DFT results

When BiFe2AlO6 (space group R3, no. 146) is calculated with MACE-MPA-0 (machine-learned potential), the polycrystalline shear modulus in the Voigt-Reuss-Hill approximation is 60.48 GPa, the Young's modulus E in the Hill approximation is 160.6 GPa, the c11 is 262.4 GPa, the c12 is 128.8 GPa, the c13 is 99.37 GPa and the c33 is 227.9 GPa. We ran LDA on Sr2ZrSnO6 (space group P4/mmm, no. 123) (8 GPa) and found that its polycrystalline shear modulus in the Voigt-Reuss-Hill approximation is 108.4 GPa, its Young's modulus E in the Hill approximation is 277.3 GPa, its c11 is 418.2 GPa, its c12 is 99.37 GPa and its c13 is 104.1 GPa. When cubic perovskite lead zirconium oxide is calculated with MACE-MPA-0 (machine-learned potential), the polycrystalline shear modulus in the Voigt-Reuss-Hill approximation is 73.65 GPa, the Young's modulus E in the Hill approximation is 191.6 GPa, the c11 is 296.2 GPa, the c12 is 92.46 GPa and the c44 is 59.13 GPa. Experimentally, it has a C11 of 212.3 GPa (cubic perovskite, single crystal, paraelectric phase, about 151 K above the antiferroelectric transition, Brillouin light scattering) and a C44 of 71.3 GPa (cubic perovskite, single crystal, paraelectric phase, about 151 K above the antiferroelectric transition, Brillouin light scattering). When GaInAsBi (space group R3m) is calculated with PET-MAD-S 1.6 (machine-learned potential), the polycrystalline shear modulus in the Voigt-Reuss-Hill approximation is 25.89 GPa, the Young's modulus E in the Hill approximation is 65.64 GPa, the c11 is 86.81 GPa, the c12 is 30.82 GPa, the c13 is 23.81 GPa and the c33 is 93.80 GPa. We ran PET-OMat-S (machine-learned potential) on CaMnCo10 (space group P6/mmm, no. 191) and found that its polycrystalline shear modulus in the Voigt-Reuss-Hill approximation is 52.54 GPa, its Young's modulus E in the Hill approximation is 139.2 GPa, its c11 is 189.7 GPa, its c12 is 93.42 GPa, its c13 is 93.36 GPa and its c33 is 265.4 GPa. When pyrite-type CdS2 is calculated with PBE, the polycrystalline shear modulus in the Voigt-Reuss-Hill approximation is 21.70 GPa, the Young's modulus E in the Hill approximation is 57.81 GPa, the c11 is 81.31 GPa, the c12 is 45.45 GPa and the c44 is 24.64 GPa. When HfZrO4 (space group Cmmm) is calculated with PBEsol, the polycrystalline shear modulus in the Voigt-Reuss-Hill approximation is 98.74 GPa, the Young's modulus E in the Hill approximation is 257.1 GPa, the total energy with respect to the Pmmn structure is 31.12 meV/atom, the νH is 0.302 and the longitudinal acoustic velocity (polycrystalline average) is 6.886 km/s. We ran MACE-MPA-0 (machine-learned potential) on Ba2TaSnO6 (space group P4/mmm, no. 123) and found that its polycrystalline shear modulus in the Voigt-Reuss-Hill approximation is 71.52 GPa, its Young's modulus E in the Hill approximation is 173.1 GPa, its c11 is 222.8 GPa, its c12 is 56.97 GPa, its c13 is 46.63 GPa and its c33 is 161.2 GPa. When Ti4MoC2N3 (space group R3m, no. 160) is calculated with PET-MAD-S 1.6 (machine-learned potential), the polycrystalline shear modulus in the Voigt-Reuss-Hill approximation is 143.0 GPa, the Young's modulus E in the Hill approximation is 362.1 GPa, the c11 is 443.3 GPa, the c12 is 156.9 GPa, the c13 is 175.8 GPa and the c33 is 417.9 GPa. When YAlN2 (space group P-6m2) is calculated with LDA, the polycrystalline shear modulus in the Voigt-Reuss-Hill approximation is 56.12 GPa, the Young's modulus E in the Hill approximation is 150.9 GPa, the c11 is 214.0 GPa, the c12 is 181.1 GPa and the c13 is 87.05 GPa. We ran LDA on ordered CaS0.5Se0.5 (space group P-6m2, no. 187) and found that its polycrystalline shear modulus in the Voigt-Reuss-Hill approximation is 11.28 GPa and its Young's modulus E in the Hill approximation is 31.44 GPa. We ran PBE on rutile nickel difluoride (space group P4_2/mnm, no. 136) and found that its polycrystalline shear modulus in the Voigt-Reuss-Hill approximation is 40.67 GPa, its Young's modulus E in the Hill approximation is 108.7 GPa, its largest local magnetic moment (spin contribution) is 1.631 μ_B, its νH is 0.336, its longitudinal acoustic velocity (polycrystalline average) is 5.940 km/s and its polycrystalline shear wave velocity is 2.951 km/s. As measured, NiF2 (P42/mnm) has a shear modulus of 45.9 GPa (rutile, 300 K, Hill average from single-crystal elastic constants, ultrasonic pulse), an ordered moment of 2 μB (tetragonal, for Ni, 23 K), a Poisson's ratio of 0.331 (rutile, 300 K, Hill average from single-crystal elastic constants, ultrasonic pulse), a longitudinal speed of sound of 6.147 km/s (rutile, 300 K, isotropic Hill average from single-crystal elastic constants, ultrasonic pulse) and a transverse speed of sound of 3.088 km/s (rutile, 300 K, isotropic Hill average from single-crystal elastic constants, ultrasonic pulse). When Hf5TiN6 (space group C2/m, no. 12) is calculated with MACE-MPA-0 (machine-learned potential), the polycrystalline shear modulus in the Voigt-Reuss-Hill approximation is 133.8 GPa, the Young's modulus E in the Hill approximation is 345.7 GPa, the νH is 0.292, the longitudinal acoustic velocity (polycrystalline average) is 6.045 km/s, the polycrystalline shear wave velocity is 3.276 km/s and the ΘD (elastic) is 484.0 K. When ordered GaP0.75Sb0.25 (space group Amm2, no. 38) is calculated with SevenNet-l3i5 (machine-learned potential), the polycrystalline shear modulus in the Voigt-Reuss-Hill approximation is 33.54 GPa, the Young's modulus E in the Hill approximation is 85.04 GPa, the νH is 0.268, the HV (empirical estimate) is 5.064 GPa, the longitudinal acoustic velocity (polycrystalline average) is 4.848 km/s and the polycrystalline shear wave velocity is 2.730 km/s. We ran EAM (force field) on FePt2Pd (space group P4/mmm, no. 123) (remark: not the ground state) and found that its polycrystalline shear modulus in the Voigt-Reuss-Hill approximation is 73.90 GPa, its Young's modulus E in the Hill approximation is 202.5 GPa, its c11 is 319.7 GPa, its c12 is 226.2 GPa, its c13 is 230.0 GPa and its c33 is 331.0 GPa. We ran MACE-MPA-0 (machine-learned potential) on YInO3 (space group R32) and found that its polycrystalline shear modulus in the Voigt-Reuss-Hill approximation is 55.31 GPa, its Young's modulus E in the Hill approximation is 147.1 GPa, its c11 is 239.9 GPa, its c12 is 125.7 GPa, its c13 is 102.1 GPa and its c33 is 180.8 GPa. When ordered Ga0.75Al0.25P (space group P-4m2, no. 115) is calculated with PBE, the polycrystalline shear modulus in the Voigt-Reuss-Hill approximation is 50.27 GPa, the Young's modulus E in the Hill approximation is 124.2 GPa, the c11 is 154.4 GPa, the c12 is 26.14 GPa and the c13 is 54.77 GPa. When MgY4ScOs2 (space group R-3m) is calculated with PET-OMat-S (machine-learned potential), the polycrystalline shear modulus in the Voigt-Reuss-Hill approximation is 16.65 GPa, the Young's modulus E in the Hill approximation is 46.64 GPa, the c11 is 102.7 GPa, the c12 is 66.46 GPa, the c13 is 64.09 GPa and the c33 is 109.3 GPa. We ran Stillinger-Weber (force field) on Zn3S2Te (space group P3m1, no. 156) and found that its polycrystalline shear modulus in the Voigt-Reuss-Hill approximation is 36.94 GPa, its Young's modulus E in the Hill approximation is 99.25 GPa, its c11 is 190.5 GPa, its c12 is 94.97 GPa, its c13 is 69.05 GPa and its c33 is 131.2 GPa. We ran PET-OMat-S (machine-learned potential) on AgTlSe2 (space group I41/amd) and found that its polycrystalline shear modulus in the Voigt-Reuss-Hill approximation is 18.99 GPa, its Young's modulus E in the Hill approximation is 50.41 GPa, its total energy with respect to the P3m1 structure is 39.52 meV/atom, its νH is 0.327, its longitudinal acoustic velocity (polycrystalline average) is 3.021 km/s and its polycrystalline shear wave velocity is 1.531 km/s. When hexagonal-diamond germanium is calculated with PBEsol, the polycrystalline shear modulus in the Voigt-Reuss-Hill approximation is 45.99 GPa, the Young's modulus E in the Hill approximation is 112.0 GPa, the c11 is 132.7 GPa, the c12 is 37.53 GPa, the c13 is 25.23 GPa and the c33 is 153.6 GPa. When Ge (Fd-3m) is measured, the shear modulus is 54.8 GPa and the Young's modulus is 132 GPa. We ran PET-OMat-S (machine-learned potential) on L21 Co2CrGa and found that its polycrystalline shear modulus in the Voigt-Reuss-Hill approximation is 81.29 GPa, its Young's modulus E in the Hill approximation is 214.9 GPa, its c11 is 255.8 GPa, its c12 is 173.2 GPa, its c44 is 127.6 GPa and its νH is 0.322. When face-centered cubic molybdenum is calculated with EAM (force field) (remark: doubtful: the cell is unstable against strain in DFT), the polycrystalline shear modulus in the Voigt-Reuss-Hill approximation is 53.40 GPa, the Young's modulus E in the Hill approximation is 141.4 GPa, the c11 is 174.8 GPa, the c12 is 113.8 GPa, the c44 is 77.70 GPa and the νH is 0.324. When Mo (bcc, Im-3m) is measured, the shear modulus is 125 GPa (polycrystal), the Young's modulus is 343 GPa and the Poisson's ratio is 0.3 (298 K). We ran PET-OMat-S+D3(BJ) (machine-learned potential) on ordered Ta0.5Nb0.5P (space group C2, no. 5) and found that its polycrystalline shear modulus in the Voigt-Reuss-Hill approximation is 119.3 GPa, its Young's modulus E in the Hill approximation is 300.4 GPa, its νH is 0.259, its longitudinal acoustic velocity (polycrystalline average) is 6.393 km/s, its polycrystalline shear wave velocity is 3.647 km/s and its ΘD (elastic) is 483.6 K. When rock-salt germanium monotelluride is calculated with LAK, the polycrystalline shear modulus in the Voigt-Reuss-Hill approximation is 38.58 GPa, the Young's modulus E in the Hill approximation is 89.00 GPa, the νH is 0.153, the longitudinal acoustic velocity (polycrystalline average) is 4.019 km/s and the polycrystalline shear wave velocity is 2.572 km/s. As measured, GeTe (R3m) has a shear modulus of 20 GPa (resonant ultrasound spectroscopy at room temperature), a Young's modulus of 50.9 GPa (resonant ultrasound spectroscopy at room temperature), a Poisson's ratio of 0.27 (resonant ultrasound spectroscopy at room temperature), a longitudinal speed of sound of 3.3 km/s (polycrystal, resonant ultrasound spectroscopy) and a transverse speed of sound of 1.74 km/s (polycrystal, 300 K, resonant ultrasound). We ran SevenNet-l3i5 (machine-learned potential) on In8N7Sb (space group Cm, no. 8) and found that its polycrystalline shear modulus in the Voigt-Reuss-Hill approximation is 30.75 GPa and its Young's modulus E in the Hill approximation is 83.84 GPa. When ordered Ge2.5Si0.5N4 (space group F-43m, no. 216) is calculated with PET-MAD-S 1.6+D3(BJ) (machine-learned potential), the polycrystalline shear modulus in the Voigt-Reuss-Hill approximation is 189.4 GPa, the Young's modulus E in the Hill approximation is 458.1 GPa, the c11 is 430.8 GPa, the c12 is 178.9 GPa, the c44 is 248.9 GPa and the νH is 0.209. We ran MACE-MPA-0 (machine-learned potential) on Sr2ZrNbO6 (space group P4/mmm, no. 123) and found that its polycrystalline shear modulus in the Voigt-Reuss-Hill approximation is 77.59 GPa, its Young's modulus E in the Hill approximation is 200.2 GPa, its νH is 0.290, its longitudinal acoustic velocity (polycrystalline average) is 7.016 km/s, its polycrystalline shear wave velocity is 3.816 km/s and its ΘD (elastic) is 523.5 K. When ordered Cd0.5Zn0.5Te (space group P-4m2, no. 115) is calculated with PBE, the polycrystalline shear modulus in the Voigt-Reuss-Hill approximation is 17.08 GPa, the Young's modulus E in the Hill approximation is 44.68 GPa, the c11 is 65.52 GPa, the c12 is 19.06 GPa and the c13 is 31.61 GPa. When ZrSnTe (space group P4/nmm, no. 129) (in the unit cell of ZrGeTe) is calculated with MACE-MPA-0 (machine-learned potential), the polycrystalline shear modulus in the Voigt-Reuss-Hill approximation is 83.79 GPa, the Young's modulus E in the Hill approximation is 215.7 GPa, the c11 is 269.4 GPa, the c12 is 186.3 GPa, the c13 is 94.81 GPa and the c33 is 250.3 GPa. When SrYCo4C4 (space group F222, no. 22) is calculated with MACE-MPA-0 (machine-learned potential), the polycrystalline shear modulus in the Voigt-Reuss-Hill approximation is 60.73 GPa and the Young's modulus E in the Hill approximation is 164.0 GPa. We ran SevenNet-l3i5 (machine-learned potential) on AuInAl (space group F-43m, no. 216) and found that its polycrystalline shear modulus in the Voigt-Reuss-Hill approximation is 9.85 GPa, its Young's modulus E in the Hill approximation is 28.43 GPa, its c11 is 97.75 GPa, its c12 is 75.26 GPa, its c44 is 9.02 GPa and its νH is 0.443.